Computed values

## SnGeSiN4 (Pm)
PBEsol results
calculated width of the largest electronic gap close to E_F: 1.629 eV
calculated energy separation between the highest filled and lowest empty states: 1.629 eV

## BaSrZrSnO6 (I-4)
PBE results
electron effective mass m*: 0.48 m_e

## MoPBr (R3m), 2D slab, 1-layer
PBE results
remark: doubtful
ionization potential (IP): 3.3 eV

## PtS2 (P-3m1), 2D slab, 1-layer
HSEsol results
calculated E_g: 2.7 eV
measured: PtS2 (1T layered, P-3m1): band gap 1.03 eV (few layers, film, 3.8 nm, 77 K, STS)